Calculations on Rb4ZrSe4 [P-43m] with GGA-PBE (remark: doubtful) yield an effective mass of electrons of 0.46 mₑ. Calculations on CrVO3 [R3c] (+4.5% shear strain between [1-100] and [11-20]) with r²SCAN yield a density of electronic states g(E) within roughly 0.2 eV on either side of the Fermi level of 0.273 states/eV per atom, a near-EF spin polarization of -100 % and a maximum site-projected spin moment of 2.277 μB. With GGA-PBE, we obtain for Fe3PbSn [R-3m] a lattice constant a of 5.376 Å, a unit-cell edge length c of 20.51 Å, a density of 9.577 g cm⁻³, an average nearest-neighbor distance of 2.624 Å, a minimum first-shell distance around Fe of 2.528 Å and a longest Fe–neighbour distance in the first coordination sphere of 2.864 Å. With HSE, we obtain for InGaPAs [R3m] (+0.5% biaxial strain in the (0001) plane) a theoretical direct band gap of 0.699 eV. Calculations on a sheet of Hf2TiSnS8 (+1% uniaxial strain in its plane, at right angles to a shortest lattice vector) with GGA-PBE yield an effective mass of electrons of 0.36 mₑ. Calculations on Hg2MgSTe2 [Imm2] (+2% uniaxial strain along [100], other dimensions held) with GGA-PBEsol (remark: without LO-TO splitting) yield a highest-frequency Γ mode without LO–TO splitting of 300 1/cm. Calculations on MnFeNi6 [P4/mmm] with r²SCAN yield a net magnetic moment μ of 1.32 μB per atom. Calculations on Ti2Ni2GeSi3 [Pm] with r²SCAN (remark: doubtful: it includes the strain energy of another functional's geometry) yield a formation energy from the elements of -0.39 eV atom⁻¹. Calculations on Pb2ZrTiO6 [Pmm2] (-1% biaxial strain in the (001) plane) with r²SCAN yield a volume of 13.8 Å³/atom. Calculations on AlVAs2I2 [Cm] (-4.5% uniaxial strain along [010], other dimensions held) with LDA yield a net magnetic moment μ of 0.00 μB per atom. With GGA-PBE, we obtain for HfTaFe4 [P63mc] (+0.75% biaxial strain in the (0001) plane) a lattice constant a of 4.900 Å, a unit-cell edge length c of 7.898 Å, a density of 11.79 g cm⁻³, an average nearest-neighbor distance of 2.563 Å, a minimum first-shell distance around Hf of 2.834 Å and a longest Hf–neighbour distance in the first coordination sphere of 2.994 Å. Calculations on Ti3C2Ge [P63/mmc] with GGA-PBE yield a density of electronic states g(E) within roughly 0.4 eV on either side of the Fermi level of 0.316 states/eV per atom. With GGA-PBE, we obtain for zirconium silicate (ZrSiO4) [F-43m] a volume of 23.8 Å³/atom. As measured, ZrSiO4 (I41/amd) has a volume of 10.93 Å³/atom (diffraction). Calculations on In2Ga2NAs3 [Pm] (+0.5% biaxial strain in the (100) plane) with GGA-PBE yield an E_strain of 0.455 meV/atom and a mean in-plane stress (negative in compression) of 0.636 GPa. With GW (G0W0@PBEsol), we obtain for wurtzite gallium phosphide a theoretical direct band gap of 2.134 eV. In experiments on GaP (P63mc), the band gap is 2.19 eV (nanostructure, film, 10 K, photoluminescence excitation). With GGA-PBE, we obtain for Cu3Au-type AuAg3 (remark: without LO-TO splitting) a highest-frequency Γ mode without LO–TO splitting of 154 1/cm. Calculations on Sc3InN4 [R-3m] with GGA-PBE yield an effective mass of electrons of 0.43 mₑ. Calculations on SnGe2SiO8 [Cmm2] with LDA yield a volume of 9.4 Å³/atom. With GGA-PBE, we obtain for strontium bromide (SrBr2) [Fm-3m] (on the lattice of SrCl2) a compression modulus of 56 GPa. Calculations on fluorite-type CoSi2 [Fm-3m] with GFN1-xTB (tight binding) yield a longitudinal sound velocity vl (polycrystalline) of 7.044 km s⁻¹, an aggregate shear-wave velocity VS of 3.045 km s⁻¹ and a θD from the mean sound velocity of 428.2 K. Measurements on CoSi2 (Fm-3m) find a Debye temperature of 510 K. With r²SCAN+D3(BJ), we obtain for laurite (ruthenium disulfide) (started as P1) a density of 6.222 g cm⁻³, an average nearest-neighbor distance of 2.235 Å, a lattice constant a of 5.608 Å and a minimum Ru–neighbor distance d_min of 2.350 Å. In experiments on RuS2 (Pa-3), the density is 6.22 g/cm³ (laurite, from X-ray cell) and a = 5.59 Å (laurite, natural crystal, X-ray diffraction). Calculations on Cs2CaV4O12 [P4/mmm] with TPSS yield a theoretical band-gap energy of 2.49 eV. With LDA, we obtain for MnFe [P4/mmm] (-4.5% biaxial strain in the (100) plane) (remark: doubtful) a density of electronic states g(E) within roughly 0.2 eV on either side of the Fermi level of 1.397 states/eV per atom, a Fermi-surface average of vF of 3.543 10⁵ m/s, an E_strain of 100.2 meV/atom and a mean in-plane stress (negative in compression) of -37.88 GPa. Calculations on Pb2BiTaO6 [Amm2] with LDA yield an effective mass of electrons of 0.51 mₑ.